First-principles data

trigonal CV2 [P-3m1], under +3.6% shear between [0001] and [1-100]; DFT (r2SCAN); mean nearest-neighbour (NN) spacing: 2.014 angstrom; shortest bond length from C to its first coordination sphere: 2.014 angstrom; longest C bond length in the first coordination shell: 2.019 angstrom
rhombohedral LaTaAs2 [R-3m]; DFT (PBEsol); product of resistivity and electron mean free path, averaged over directions: 22.70 10⁻¹⁶ Ω m²; basal-plane ρλ: 20.19 10⁻¹⁶ Ω m²; ρλ along the c-axis: 30.22 10⁻¹⁶ Ω m²; Poisson's ratio from the Hill-averaged bulk and shear moduli: 0.291; polycrystalline longitudinal sound velocity: 4.569 km/s; polycrystalline transverse sound velocity: 2.480 km/s
rhombohedral InGa3AsSb3 [R3m], under biaxial strain of -3% in the (0001) plane; PET-OMat-S (machine-learned potential) (remark: without LO-TO splitting); ω_max(Γ): 241 cm⁻¹
PbOsF6 [R-3]; MACE-MPA-0 (machine-learned potential); cell volume per atom: 17.9 Å³ per atom
tetragonal AuNi2 [I4/mmm]; DFT (PBEsol); density: 13.75 g/cc; mean nearest-neighbour (NN) spacing: 2.484 angstrom; cell length a: 2.724 angstrom; cell length c: 10.23 angstrom; mean distance d_avg of the 12 nearest atoms from the Ni site: 2.595 angstrom
orthorhombic Mg2CdTe2Se [Cmc2_1]; mTASK; conduction-band effective mass: 0.32 m_e
rock-salt InP [Fm-3m], under uniaxial strain of -2.25% in the [111] direction; DFT (PBEsol); average DOS within approximately ±0.2 eV of the Fermi level: 0.520 states/eV per atom; mean Fermi speed: 7.447 10⁵ m/s; strain energy: 3.098 meV/atom; σ (uniaxial, tension positive): -2.037 GPa
hexagonal PtCdAg2 [P-6m2]; DFT (r2SCAN); basal-plane ρλ: 8.430 10⁻¹⁶ Ω m²; ρλ along the c-axis: 16.80 10⁻¹⁶ Ω m²
rhombohedral CsWBr6 [R-3m], under biaxial strain of +4.5% in the (0001) plane, other dimensions fixed; hybrid DFT (HSE06) (remark: doubtful: the average over energy may be far from the value at the Fermi level itself, and can even change the other way); average DOS within approximately ±0.2 eV of the Fermi level: 0.664 states/eV per atom
hexagonal MgAg3 [P6_3/mmc]; DFT (LDA); average DOS within approximately ±0.2 eV of the Fermi level: 0.265 states/eV per atom
SrNiSeO6 [P312], at 6 GPa; DFT (LDA) (remark: doubtful); εs: 10.3
B2 MgO; BLYP; calculated band-gap energy: 2.42 eV [observed: MgO (Fm-3m): band gap = 7.7 eV (approximate)]
tetragonal AlBN2 [P-4m2], under biaxial strain of -0.75% in the (110) plane; DFT (PBEsol) (remark: without LO-TO splitting); ω_max(Γ): 945 cm⁻¹
orthorhombic Ba2Au3Ga [Pmm2]; HSE12; softest optical mode frequency at q = 0 (negative if unstable): 47.99 cm⁻¹
wolframite-type NiWO4, under biaxial strain of +1% in the (001) plane; DFT (r2SCAN) (remark: not the ground state); softest optical mode frequency at q = 0 (negative if unstable): 94.27 cm⁻¹
trigonal MgScZr [P3m1]; DFT (r2SCAN); ΔEf: 0.01 eV/atom
tetragonal Cs4TlCl5 [I4], under uniaxial strain of +1.2% in the [100] direction; SevenNet-l3i5+D3(BJ) (machine-learned potential); cell volume per atom: 40.3 Å³ per atom
cubic MgZn3Te4 [P-43m], under biaxial strain of -3% in the (110) plane; MACE-MPA-0+D3(BJ) (machine-learned potential); strain energy: 12.76 meV/atom; mean in-plane normal stress in the tension-positive convention: -2.210 GPa
Pb2Ti3O8 [C2/m], +1% biaxial strain in the (010) plane; DFT (PBEsol); softest optical mode frequency at q = 0 (negative if unstable): 72.41 cm⁻¹; mean high-frequency relative permittivity: 6.278; n_avg (long-wavelength limit, mean over directions): 2.506
cubic CaTiF6 [Fm-3m]; DFT (LDA); cell volume per atom: 16.6 Å³ per atom [observed: CaTiF6 (R-3m): volume = 16.99 Å³/atom (diffraction)]
monoclinic Sr4HfPbO8 [P2/m], under +4.5% shear between [001] and [010]; hybrid DFT (HSE06); calculated lowest direct bandgap: 3.493 eV; strain energy: 6.297 meV/atom; τ_shear: 2.953 GPa
cubic Sr3AsBr3 [Pm-3m]; DFT (PBEsol); softest optical mode frequency at q = 0 (negative if unstable): 30.79 cm⁻¹; mean high-frequency relative permittivity: 5.055; n_avg (long-wavelength limit, mean over directions): 2.248; birefringence (ne − no): 0.000
Föppl-structure LiO, under uniaxial strain of -1.5% in the [11-20] direction; DFT (PBEsol); cell volume per atom: 7.9 Å³ per atom [observed: unstrained LiO (P63/mmc): volume = 8.47 Å³/atom (diffraction)]
monoclinic CuBSe2 [C2/m]; hybrid DFT (HSE06); ΔEf: -0.12 eV/atom